Computed values

HSE06 run on Ga7AlP3As5 [Cm], S substituting for As (site 4 of 5), 1 in 10 finished: calculated widest gap near the Fermi level = 1.769 eV, calculated gap between filled and empty levels = 0.000 eV
LDA run on monoclinic ZrSnS₄ [No. 11], two-dimensional structure, 2-layer slab finished: ionization energy = 6.7 eV
r2SCAN run on rhombohedral SrNiCu₂Ga₄ [No. 166], (10-10) slab, film thickness 5.9 Å finished: work function = 4.0 eV
r2SCAN run on hexagonal PtNi₃ [No. 194], Ni-site Mn, 1/18 substitution finished: substitution energy = -1.0 eV
HSE06 run on RhPt2Bi4, (001) film, about 12 Å thick (on the ordered crystal's own axes) finished: work function = 4.3 eV
LDA run on tetragonal Pb₂CdSnTe₄ [No. 99] finished: density of states within about 0.4 eV of the Fermi level = 0.197 states/eV per atom
HSE06 run on trigonal TaWMoN₃ [No. 143], Mo-site Sb, 1/6 substitution finished: density of states within about 0.4 eV of the Fermi level = 0.437 states/eV per atom
PBEsol run on LuCu6O8 [Fm-3m] finished: energy of formation = -1.1 eV/atom
optB88-vdW run on LaIrSb [P-62m] (remark: doubtful: it includes the strain energy of another functional's geometry) finished: energy of formation = -0.8 eV/atom
HSE06 run on monoclinic Sr₃CaRu₂O₉ [No. 14] (remark: not the ground state) finished: calculated widest gap near the Fermi level = 1.943 eV, calculated gap between filled and empty levels = 1.943 eV, largest spin moment on one atom = 2.128 μB; vs lab value: ordered moment = 1.77 μB (for Ru, 1.5 K, neutron powder diffraction)
r2SCAN run on tetragonal Rh₄Ni₅ [No. 139], (100) slab, film thickness 7.7 Å finished: mean distance to the nearest neighbour = 2.468 Å, distance between the film's outermost nuclei = 6.409 Å, shortest distance between two atoms = 2.361 Å
PBEsol run on tetragonal MgCr₅S₈ [No. 119], neutral Mg interstitial, cell size N_atoms = 28 finished: largest shift of a host atom = 1.992 Å
PET-OMat-S (machine-learned potential) run on rhombohedral Ni₃Cu₃S₈ [No. 166], neutral Ni-site vacancy, supercell size: 28 atoms, reference: pure elements finished: defect formation energy = 2.9 eV
r2SCAN run on monoclinic Zn₂GeSiN₄ [No. 6], neutral Si antisite on the Ge site, supercell size: 32 atoms, reference: pure elements finished: defect formation energy = -2.3 eV
PET-OMat-S (machine-learned potential) run on Ca3RhSn3 [C2/m] finished: lowest optical phonon at the zone centre (negative if imaginary) = 42.13 cm⁻¹
r2SCAN run on tetragonal Rb₂ScAgF₆ [No. 139] finished: lattice constant a = 6.238 Å, lattice constant c = 8.820 Å
r2SCAN run on TiTaCN [R3m], O substituting for C, 1 in 7 finished: substitution energy = -2.4 eV
PBEsol run on PbSn4SeTe4 [I4/mmm], (100) surface, 4.4 Å film finished: ionization energy = 4.6 eV
HSE06 run on K2AgVS4 [C2/c], neutral S interstitial, 32-atom cell, from the pure elements finished: defect formation energy = 0.9 eV
r2SCAN run on triclinic Mg₃MnSn₂Br₁₈ [No. 2] (remark: doubtful) finished: mean electron mass = 2.54 m_e
PBEsol run on trigonal HfNbWC₃ [No. 156] finished: calculated band gap = 0.0 eV
r2SCAN run on monoclinic Ba₅As₂ [No. 15], (001) slab, film thickness 4.3 Å finished: density of states within about 0.2 eV of the Fermi level = 1.085 states/eV per atom
vdW-DF3-opt2 run on Y5Sc4Rh4 [I4/m] (remark: doubtful: it includes the strain energy of another functional's geometry) finished: energy of formation = -0.6 eV/atom
r2SCAN run on hexagonal AgGa₃Al [No. 186], neutral Ga-site vacancy (next to 3 Al and 9 Ga), cell size N_atoms = 40 finished: density of states within about 0.4 eV of the Fermi level = 0.330 states/eV per atom
r2SCAN run on rhombohedral Cd₄S₃Te [No. 160], (11-20) slab, film thickness 4.2 Å finished: electron affinity = 3.6 eV
HSE06 run on rhombohedral Ba₄N₂HBr [No. 166], (11-20) slab, film thickness 4.0 Å finished: ionization energy = 2.6 eV
SOGGA run on Pt2Ge [Pnma] finished: calculated band gap = 0.0 eV
r2SCAN run on Zr4CoNi [I422], neutral Ni vacancy, 24-atom cell, from the pure elements finished: defect formation energy = 2.1 eV
LDA run on trigonal InSiTe₃ [No. 162], Si-site Cd, 1/6 substitution (remark: doubtful: it includes the strain energy of another functional's geometry) finished: substitution energy = 1.2 eV
r2SCAN+D4 run on monoclinic Ga₆Al₂NP₇ [No. 6], neutral Ga-site vacancy (site 6 of 6), supercell size: 32 atoms, reference: pure elements finished: defect formation energy = 4.9 eV
PBEsol run on orthorhombic ScFeCo₂Sb₂ [No. 31] finished: longitudinal speed of sound in a polycrystal = 5.270 km/s, transverse speed of sound in a polycrystal = 2.784 km/s, elastic Debye temperature = 362.2 K
r2SCAN run on Hf4InBi [Cmmm] finished: density of states within about 0.4 eV of the Fermi level = 0.604 states/eV per atom